| Formula | Symmetry | Theory | Shear modulus [GPa] | Young's modulus [GPa] | Poisson ratio | Density [g/cm³] | Hydrostatic bulk modulus [GPa] | Universal anisotropy index | experimental value |
|---|---|---|---|---|---|---|---|---|---|
| Ba2MgTeO6 | Fm-3m | r2SCAN | 79.7 | 198 | 0.24 | 6.44 | 126 | 0.48 | - |
| Pt2HfIn | #194 | r2SCAN | 49.4 | 136 | 0.38 | 15.3 | 184 | 1.0 | - |
| YZnSn2 | #129 | r2SCAN | 34.6 | 88.6 | 0.28 | 7.00 | 66.1 | 0.31 | - |
| Hg2Os2O7 pyrochlore | - | r2SCAN | 86.3 | 225 | 0.30 | 10.9 | 192 | 0.15 | - |
| SrY2Si3O10 | #2 | r2SCAN | 50.4 | 129 | 0.28 | 4.11 | 96.9 | 1.5 | - |
| RbSrPO4 | Pnma | r2SCAN | 28.3 | 74.0 | 0.31 | 4.33 | 64.3 | 0.80 | - |
| 2H delafossite cuprous chromite | - | r2SCAN+U | 60.9 | 163 | 0.34 | 5.62 | 160 | 2.0 | CuCrO2 (delafossite, R-3m): bulk modulus = 156 GPa (powder, 298 K, 3rd-order Birch-Murnaghan fit, high-pressure XRD) |
| strontium peroxide | #15 | r2SCAN | 31.5 | 81.9 | 0.30 | 4.42 | 61.5 | 0.76 | SrO2 (I4/mmm): density = 4.78 g/cm³ |
| BaLaON | Pmc21 | r2SCAN | 13.4 | 37.4 | 0.39 | 5.41 | 49.8 | 3.5 | - |
| MgW2Ir3 | #123 | r2SCAN | 148 | 371 | 0.25 | 17.9 | 244 | 0.62 | - |
| Y7Co6Sn23 | #164 | r2SCAN | 53.2 | 132 | 0.24 | 7.69 | 82.7 | 0.02 | - |
| NiRh2Pt6 | #12 | r2SCAN | 94.6 | 252 | 0.33 | 18.2 | 248 | 0.33 | - |
| NbFeSn | F-43m | r2SCAN | 74.0 | 187 | 0.26 | 8.09 | 131 | 0.01 | - |
| pseudo-hollandite TlCr5Se8 | - | r2SCAN | 30.2 | 76.1 | 0.26 | 5.98 | 51.4 | 0.44 | - |
| Ag7Al | #225 | r2SCAN | 33.5 | 91.0 | 0.36 | 9.56 | 108 | 1.4 | - |
| Sc10As3P3 | P-62m | r2SCAN | 67.1 | 164 | 0.23 | 4.26 | 98.6 | 0.05 | - |
| VWTe4 | #8 | r2SCAN+rVV10 | 24.5 | 62.3 | 0.27 | 8.25 | 39.6 | 5.6 | - |
| inverse spinel nickel aluminum oxide | #74 | r2SCAN+U | 82.7 | 219 | 0.32 | 4.43 | 206 | 0.93 | NiAl2O4 (spinel, Fd-3m): density = 4.45 g/cm³ |
| Cs2TaCl6 | #225 | r2SCAN+rVV10 | 4.8 | 13.2 | 0.36 | 4.11 | 16.0 | 7.9 | - |
| Mo2C | Pnnm | r2SCAN | 158 | 404 | 0.28 | 9.11 | 307 | 0.12 | Mo2C (Pbcn): shear modulus = 139 GPa (ultrasonic pulse-echo), Poisson's ratio = 0.264 (ultrasonic pulse-echo), bulk modulus = 307 GPa (by high-pressure x-ray diffraction); Mo2C (phase not stated): Young's modulus = 540 GPa, density = 9.18 g/cm³ (directly measured density) |
| LiSr2Fe2N3 | C2/c | r2SCAN | 44.1 | 111 | 0.26 | 4.56 | 77.6 | 0.73 | - |
| Sc6ON5 | C2/m | r2SCAN | 164 | 390 | 0.19 | 4.37 | 210 | 0.01 | - |
| Sr3GeO | #62 | r2SCAN+rVV10 | 36.8 | 89.1 | 0.21 | 4.59 | 51.0 | 0.03 | - |
| Ca2Ag3ZnAl4 | #115 | r2SCAN | 24.9 | 66.7 | 0.34 | 4.71 | 68.2 | 0.20 | - |